With PBEsol, we obtain for the molybdenum tungsten oxide Mo3WO12 (space group Cm) (+2.4% biaxial strain parallel to (001)) (remark: doubtful: two programs disagree under PBEsol) an average in-plane normal stress (+ tensile, − compressive) of 1.958 GPa. With SevenNet-l3i5 (machine-learned potential), we obtain for Nb3W5 (space group C2) a ΔH_f of -0.08 eV/atom. With SevenNet-l3i5+D3(BJ) (machine-learned potential), we obtain for the zirconium vanadium bromide ZrVBr6 (space group P-31m) (pressure: 3 GPa) a volume of 25.8 Å³ per atom. Calculations on CaMnSi2O6 (space group R-3) with r²SCAN yield a m_e* of 0.42 m₀. With PBEsol, we obtain for L12 Pt3Sn (space group Pm-3m) (+1% biaxial strain parallel to (111)) a volume of 16.2 Å³ per atom. When unstrained Pt3Sn (Pm-3m) is measured, the volume is 16.00 Å³/atom (diffraction). Calculations on RbAuSeS (space group Pmc21) with PBEsol yield a hole effective mass m_h* harmonically averaged over directions of 4.137 m₀, a Voigt–Reuss–Hill shear modulus of 12.09 GPa, an aggregate Young's modulus Y (VRH) of 31.10 GPa, a maximum zone-centre phonon frequency ω_max of the modelled cell of 314.1 cm⁻¹, a ΔE_mix vs. P4/mbm RbAuS2 and P4/mbm RbAuSe2 of 2.781 meV/atom and a Voigt-Reuss-Hill Poisson ratio ν_VRH of 0.286. Calculations on Y6Zn4InGa (space group C2/m) with r²SCAN yield a ⟨d⟩ from the In site to its 8 NNs of 3.186 Å. Calculations on HgTlAlSeTe3 (space group P1) with HSE06 yield a lowest ω_opt(Γ) (< 0 if imaginary) of 36.72 cm⁻¹. With r2SCAN+SOC, we obtain for the lithium silver telluride LiAgTe (space group P-6m2) a volume of 26.1 Å³ per atom. Calculations on MoSbBi (space group I4/mmm) with r2SCAN+D3(BJ) yield a bulk modulus K of 53 GPa. Calculations on Sr2TaNO3 (space group Cmcm) with PBEsol yield a volume of 14.6 Å³ per atom. Calculations on the lithium scandium sulfide LiScS2 (space group I41/amd) with HSE06 yield a density of 2.723 g/cm^3, an average nearest-neighbor distance of 2.562 Å, a lattice parameter a of 5.153 Å, a lattice constant c of 10.66 Å and a ⟨d⟩ from the Sc site to its 6 NNs of 2.571 Å. Calculations on the molybdenum tungsten nitride Mo3WN2 (space group Pmm2) with r²SCAN yield a density of 11.54 g/cm^3, an average nearest-neighbor distance of 2.118 Å, a lattice parameter a of 2.876 Å, a lattice parameter b of 4.191 Å, a lattice constant c of 5.964 Å and an avg. distance from Mo to its 2 NNs of 2.118 Å. Calculations on the lead scandium tin oxide PbSc2SnO6 (space group R3) with HSE06 (remark: without LO-TO splitting) yield a highest Γ-point phonon frequency of 671 cm⁻¹. With optB88-vdW, we obtain for TiTa2W3 (space group P4/mmm) (remark: doubtful: it includes the strain energy of another functional's geometry) a ΔH_f of -0.04 eV/atom. Calculations on the aluminum germanide AlGe (space group P-1) with PET-OMat-S (machine-learned potential) yield a volume of 21.6 Å³ per atom. With PBEsol+DMFT, we obtain for Zr7TiC2N2 (space group Imm2) a highest long-lived on-site d-electron moment in the paramagnetic (PM) phase of 0.110 Bohr magnetons, a max. instantaneous d moment of 1.551 Bohr magnetons and a quasiparticle mass enhancement factor m*/m_b of 1.031. With r²SCAN, we obtain for the titanium mercury bromide Ti2HgBr4 (space group C2/m) an avg. distance from Br to its 3 NNs of 2.653 Å. With PET-MAD-S 1.6 (machine-learned potential), we obtain for Al6PAs5 (space group P-4m2) a lowest ω_opt(Γ) (< 0 if imaginary) of 66.55 cm⁻¹, an orientation-averaged phonon thermal conductivity at 300 K of 56.64 W/(m·K), a 300 K lattice thermal conductivity (LTC) transverse to the c axis of 62.78 W/(m·K), a lattice thermal conductivity parallel to c (300 K) of 44.37 W/(m·K) and an isotropic average of the lattice thermal conductivity tensor at 300 K in the absence of isotopic disorder of 56.64 W/(m·K). With PBEsol, we obtain for intermetallic Pt4Cu (space group I4/mmm) (remark: without LO-TO splitting) a highest Γ-point phonon frequency of 232 cm⁻¹. Calculations on intermetallic ZrSc7Sn4 (space group I-42m) with r2SCAN+SOC yield a volume of 23.8 Å³ per atom. With PBEsol, we obtain for the manganese chromium aluminum boride Mn3CrAl2B4 (space group Cm) an avg. distance from Mn to its 6 NNs of 2.139 Å and an avg. distance from Cr to its 6 NNs of 2.131 Å. With HSE06, we obtain for intermetallic Ti4IrZn (space group P4/mmm) a volume of 15.7 Å³ per atom. With r²SCAN, we obtain for NbPt2 (space group Immm) (+1.5% shear strain between [100] and [001]) an average nearest-neighbor distance of 2.795 Å, a shortest Nb–neighbor distance in the first coordination shell of 2.795 Å and a longest Nb bond length in the first coordination shell of 2.859 Å.